Computed values

| Compound | Symmetry | System | Method | Result | expt. |
|---|---|---|---|---|---|
| monoclinic Li4Ca3Si2N6 | C2/m | - | DFT-r2SCAN | calculated least direct gap 3.23 eV | - |
| monoclinic Ac2NiVO6 | C2/m | - | r2SCAN+U | largest atomic moment 1.68 μB; magnetisation 0.28 T; lead of parallel spins over the best other order 5 meV per magnetic atom | - |
| rhombohedral ThV2O7 | R-3m | - | r2SCAN+U, harmonic | lowest optical phonon at Γ (negative if imaginary) by r2SCAN+U 20 cm⁻¹; highest phonon at Γ without the LO shift by r2SCAN+U 986 cm⁻¹; lowest phonon among the waves that double the cell (negative if imaginary) by r2SCAN+U -5 cm⁻¹; top of the phonon spectrum by r2SCAN+U 1011 cm⁻¹ | - |
| trigonal BiTeBr (bismuth tellurobromide) | P3m1 | - | r2SCAN with spin-orbit coupling | spin splitting at the valence edge in r2SCAN 161 meV; Rashba coefficient of the valence edge in r2SCAN 2.06 eV Å; share of the valence edge's spins on one axis in r2SCAN 50 %; overall share of the valence edge's spins on one axis in r2SCAN 50 %; spin splitting at the conduction edge in r2SCAN 129 meV | - |
| orthorhombic CoOF (cobalt oxyfluoride) | Pmmn | - | r2SCAN+U+rVV10 | formation energy -1.51 eV per atom | - |
| tetragonal Mg2Si (magnesium silicide) | I4/mmm | - | DFT-PBE | formation energy 0.08 eV per atom | Mg2Si (Fm-3m): formation enthalpy = -67 kJ/mol |
| orthorhombic Rb2InPaO5 | Ima2 | - | DFT-r2SCAN | net magnetic moment 0.00 μB per atom | - |
| cubic Ra2GdBiO6 | Fm-3m | compare: elements | DFT-PBE | volume in PBE 17.10 Å³ per atom; formation energy in PBE -2.324 eV per atom; largest moment on an atom in PBE 6.76 μB | - |
| orthorhombic Rb2O2 (rubidium peroxide) | Immm | - | G0W0 with the Bethe-Salpeter equation (from r2SCAN) | calculated optical gap by G0W0 and the Bethe-Salpeter equation 3.49 eV; energy of the lowest direct exciton by G0W0 and the Bethe-Salpeter equation 3.55 eV; calculated binding energy of the exciton that the optical gap counts 1.06 eV | - |
| Pt2HfSi | P63/mmc | - | DFT-r2SCAN | net magnetic moment 0.00 μB per atom | - |
| cubic Cs4HfTe4 | P-43m | - | r2SCAN+rVV10 | density 4.59 g/cm³; cohesive energy 3.42 eV/atom | - |
| TiTaN2 | R-3m | - | DFT-r2SCAN | net magnetic moment 0.00 μB per atom | - |
| trigonal SrTa2O6 (strontium metatantalate) | P-31m | - | DFT-PBE | density 6.80 g/cm³; energy above competing phases 13 meV/atom; cohesive energy 7.08 eV/atom | - |
| triclinic CsAg2AuTe2 | P1 | - | rev-vdW-DF2 | calculated band gap 0.86 eV | - |
| tetragonal MnB (manganese monoboride) | I41/amd | - | DFT-r2SCAN | largest atomic moment 2.25 μB; magnetisation 1.52 T; size of the spin polarisation at Fermi level 6 %; lead of parallel spins over the best other order 10.8 meV per magnetic atom | MnB (Pnma): saturation moment per atom = 0.96 μB (0 K) |
| LiTaF6 | Fm-3m | - | DFT-PBE | formation energy -3.26 eV per atom | - |
| tetragonal Pb2LuTaO6 (lead lutetium tantalate) | I4 | - | DD-r2SCANH with spin-orbit coupling | excess of the least direct gap over the band gap by DD-r2SCANH 0.00 eV | - |
| tetragonal V4OF6 | P4/mmm | - | r2SCAN+U | volume 12.4 Å³ per atom | - |
| orthorhombic CsBiScF7 | Cmcm | - | DFT-HSE06 | calculated band gap 6.56 eV | - |
| cubic Si(CN2)2 (silicon dicarbodiimide) | Pn-3m | - | DFT-PBE | formation energy -0.16 eV per atom | - |
| monoclinic Ta3O5Cl5 | Cm | - | the learned potential PET-MAD, at its own relaxed structure and not DFT's | volume, as a learned potential alone relaxes it 22.33 Å³ per atom; formation energy, as a learned potential alone relaxes it -2.337 eV per atom; energy above rivals, as a learned potential alone relaxes it 79 meV per atom | - |
| nadorite (PbSbO2Cl) | - | - | r2SCAN+rVV10 | shear modulus 29 GPa; Young's modulus 75 GPa | - |
| triclinic VBr3 (vanadium(III) bromide) | P-1 | double counting: following, kelvin: 600 | PBEsol+DMFT at 600 K, paramagnetic | paramagnet's largest lasting local moment along one axis by DMFT 2.1 μB | - |
| monoclinic CrMo2S4 | C2/m | - | DFT-HSE06 | calculated band gap 0.00 eV | - |